DFT results

## trigonal MgHgZnS$_{3}$ in P3m1, #156
PBEsol results
theoretical E$_{g}$: 0.9 eV

## tetragonal Sr$_{2}$AgTlO$_{4}$ in P4/mmm, #123
MS2 results
theoretical E$_{g}$: 0.0 eV

## monoclinic CdGeI$_{4}$ in Pm, #6
vdW-DF-C09 results
theoretical E$_{g}$: 1.8 eV

## rhombohedral KCrS$_{2}$ in R$\bar{3}$m, #166, under biaxial strain of -3.6% in the (0001) plane, other dimensions fixed
PBEsol results
theoretical E$_{g}$: 0.6 eV

## TaNb3P4 in C2
PBE results
theoretical E$_{g}$: 0.0 eV

## cubic CaSnO$_{3}$
GW (G0W0@PBE) results
theoretical E$_{g}$: 3.6 eV
experimental value: CaSnO3 (Pnma): band gap = 4.4 eV (powder, diffuse reflectance)

## orthorhombic HgZn$_{3}$Se$_{2}$Te$_{2}$ in Pmm2, #25, uniaxial [100] strain of +1.5%
PBE0@PBE results
theoretical E$_{g}$: 2.0 eV

## monoclinic HfZrBr$_{4}$Cl$_{4}$ in P2, #3, uniaxial [100] strain of +3%
PBE results
theoretical E$_{g}$: 2.9 eV

## rhombohedral Al$_{2}$NP in R3m, #160, uniaxial [1$\bar{1}$00] strain of -0.8%
r2SCAN results
theoretical E$_{g}$: 0.0 eV

## Sr2H2ClBr in P4mm, +4.5% shear strain between [110] and [001]
rev-vdW-DF2 results
theoretical E$_{g}$: 3.9 eV

## monoclinic InGa$_{5}$N$_{6}$ in Cm, #8, uniaxial [001] strain of +3%
r2SCAN results
theoretical E$_{g}$: 1.4 eV

## rhombohedral KAsF$_{6}$ in R$\bar{3}$, #148, uniaxial [11$\bar{2}$0] strain of +3%, laterally clamped
HSE06@PBE results
theoretical E$_{g}$: 7.2 eV

## demicheleite-(Cl) (BiSCl), pressurized to 3 GPa
HSE06 results
theoretical E$_{g}$: 2.4 eV
experimental value: BiSCl (SbSI type, Pnma) at ambient pressure: band gap = 1.89 eV

## trigonal Sc$_{3}$InGa$_{2}$N$_{6}$ in P3m1, #156, -3.6% equibiaxial strain in (0001)
r2SCAN results
theoretical E$_{g}$: 1.1 eV

## rhombohedral Ga$_{2}$PBr in R3m, #160, cell parameters taken from Ga$_{2}$PCl
PBE0@PBE results
theoretical E$_{g}$: 2.1 eV

## trigonal ordered Ge$_{0.25}$Si$_{0.75}$ in P3m1, #156
AM05 results
theoretical E$_{g}$: 0.3 eV

## tetragonal Sr$_{6}$CN$_{2}$S in P4/mmm, #123
WC results
theoretical E$_{g}$: 0.0 eV

## ordered In$_{0.25}$Ga$_{0.25}$Al$_{0.5}$N in P3m1
HSE06@PBE results
theoretical E$_{g}$: 2.1 eV

## orthorhombic Ag$_{4}$Cu$_{3}$Al in Pmm2, #25
PBE results
theoretical E$_{g}$: 0.0 eV

## trigonal CoPd$_{3}$Cu$_{2}$Sn$_{6}$ in P$\bar{3}$m1, #164
PBE results
theoretical E$_{g}$: 0.0 eV

## tetragonal ScZn$_{2}$Ge$_{2}$ in I4/mmm, #139
r2SCAN+rVV10 results
theoretical E$_{g}$: 0.0 eV

## tetragonal SmOCl in P4/nmm, #129
PBEsol results
theoretical E$_{g}$: 0.0 eV
experimental value: optical gap = 4.74 eV (tetragonal layered, DyOCl-type, powder, diffuse reflectance spectroscopy)

## W2Se3S in Cm, +0.8% biaxial strain in the (001) plane
r2SCAN+rVV10 results
theoretical E$_{g}$: 1.1 eV

## monoclinic ordered NiSi$_{0.25}$Ge$_{0.75}$ in Pm, #6, uniaxial [001] strain of +2%, laterally clamped
optB88-vdW results
theoretical E$_{g}$: 0.0 eV